Calculated properties

Within DFT-HSE06, L10 RhV (remark: without LO-TO splitting) is found to have a maximum zone-center phonon frequency (no LO-TO splitting) of 272 1/cm. ordered TiRhAs0.5P0.5 in P-4m2 (using the Zr2Rh2AsP cell parameters) was studied in DFT-r2SCAN (remark: doubtful), where its static ε_r equals 29.0. SC16 GaAs in Pa-3 was studied in GFN1-xTB (tight binding), where its frequency of the lowest Γ-point optical mode (negative values denote imaginary frequencies) equals 52.49 1/cm. Within DFT-PBEsol, Zn4Pd3NiAs4 in P-43m is found to have a volume of 16.5 Å³ per atom. Within r2SCAN+D3(BJ), GaSBr in Pmn21 is found to have a conduction-band effective mass of 0.36 m₀. cubic magnesium peroxide ((001) in-plane biaxial strain of -3%) was studied in DFT-HSE06, where its calculated bandgap energy equals 6.21 eV. Measurements on MgO2 (Pa-3) find an optical gap of 4.41 eV (nanostructure, UV-Vis absorption). CrW2Ni9 in P-3m1 was studied in DFT-r2SCAN, where its formation energy per atom equals 0.06 eV per atom. Pt2ScMgSr in I-4m2 was studied in DFT-HSE06, where its frequency of the lowest Γ-point optical mode (negative values denote imaginary frequencies) equals 89.53 1/cm.